First-principles data

At the r2SCAN level, Ag1 As4 Cu3 La2 in P-4m2, No. 115 shows a lattice constant a of 4.422 Å and a lattice constant c of 9.872 Å. According to r2SCAN, a (100) slab of Ag1 Ga1 S2 in Pmn21, No. 31 (thickness t = 3.9 Å) has a calculated band gap of 2.4 eV. Measurements on bulk Ag1 Ga1 S2 (phase not stated) find a band gap of 2.7 eV (single crystal, approximate). According to LDA, a sheet of HfZrTaSe6 in R3 (1 layer) has a calculated band gap of 0.0 eV. According to r2SCAN+D3(BJ), In2 Te3 in C2/m, No. 12 has a lattice constant a of 7.377 Å, a lattice constant b of 4.277 Å, a lattice constant c of 10.10 Å, a density of 6.584 g/cm³, a mean distance to the nearest neighbour of 2.928 Å and a mean distance from In to its 6 nearest neighbours of 3.012 Å. Experiment gives In2 Te3 (F-43m) a density of 5.798 g/cm³ (X-ray). According to HISS, a (001) slab of Cr1 Rh2 Te4 in C2/m, No. 12 (thickness t = 5.9 Å) has a net moment of 0.6 μB/atom. According to r2SCAN-L, a V(Al)[0] center (site 3 of 3) in Al3 B5 N5 P3 in Cm, No. 8 (32-atom supercell) has a largest spin moment on one atom of 0.153 μB. At the PBEsol level, Ba1 La3 in P4/mmm, No. 123 shows a volume of 38 Å³/atom. According to r2SCAN+D3(BJ), a neutral Pd vacancy (8-fold site) in Pd3AgCu2 in P4/mmm (24-atom cell, from the pure elements) has a defect formation energy of 1.5 eV. At the MACE-MPA-0 (machine-learned potential) level, a S(O) center (site 8 of 8) in Hf1 O8 Si2 Ti1 in Pm, No. 6 (site fraction 1/32) shows a substitution energy of 5.1 eV. According to r2SCAN, a Si(Ge) center (5-fold site) in Ge2 Ni2 Zr1 in P4/nmm, No. 129 (site fraction 1/16) has a substitution energy of -0.6 eV. At the r2SCAN+SOC level, Au3 Zr1 in Pmmn, No. 59 shows a density of states within about 0.2 eV of the Fermi level of 0.452 states/eV per atom. According to HSE06, orthorhombic perovskite YInO3 has a volume of 13 Å³/atom. When YInO3 (P63cm) is measured, the volume is 13.86 Å³/atom (diffraction). According to HSE06, a P(Sb)[0] center in Ga3 In1 P2 Sb2 in P-4m2, No. 115 (32-atom simulation cell, with respect to the elemental phases) (remark: doubtful: it includes the strain energy of another functional's geometry) has a defect formation energy of -0.4 eV. According to LDA, a sheet of La2 S1 Se1 Te4 in Amm2, No. 38 (layer count 1) (remark: doubtful: it includes the strain energy of another functional's geometry) has an energy of formation of -1.3 eV/atom. At the r2SCAN level, a (001) slab of C5 Ta4 Ti1 in Immm, No. 71 (thickness t = 7.8 Å) shows a work function of 4.0 eV. According to PBEsol, a Ni(Cu)[0] center in Al5 Co1 Cu1 Ni3 in P4mm, No. 99 (40-atom simulation cell, with respect to the elemental phases) has a defect formation energy of -0.9 eV. At the HSE06 level, Ag2 Hf1 S2 Se1 in C2/m, No. 12 shows a volume of 23 Å³/atom. At the r2SCAN level, the (110) surface of HfRuSb in F-43m (17.7 Å film) shows a work function of 4.1 eV. At the HSE06 level, a V(Cd)[0] center (site 6 of 6) in Cd6 Mg1 Se6 Te1 in R3m, No. 160 (42-atom simulation cell, with respect to the elemental phases) (remark: doubtful: it includes the strain energy of another functional's geometry) shows a defect formation energy of 4.6 eV. According to PET-OMAD-S+D3(BJ) (machine-learned potential), Hf2ZrSnS8 in Pm has a bulk modulus of 46 GPa. According to optB88-vdW, CuHg2InS4 in Pmn21 has a calculated gap between filled and empty levels of 0.000 eV. At the MVS level, a V(Ag)[0] center in Ag1 La1 Mg1 Si2 in I-4m2, No. 119 (25-atom supercell) shows a density of states within about 0.4 eV of the Fermi level of 0.327 states/eV per atom. According to r2SCAN, the (001) surface of LiAlH4 in I41/a (10.4 Å film) has an ionization energy of 6.9 eV. At the HSE06 level, In1 O4 P1 in I41/amd, No. 141 shows a calculated widest gap near the Fermi level of 5.134 eV and a calculated gap between filled and empty levels of 5.134 eV. Measurements on In1 O4 P1 (orthorhombic, Cmcm) find a band gap of 4.5 eV.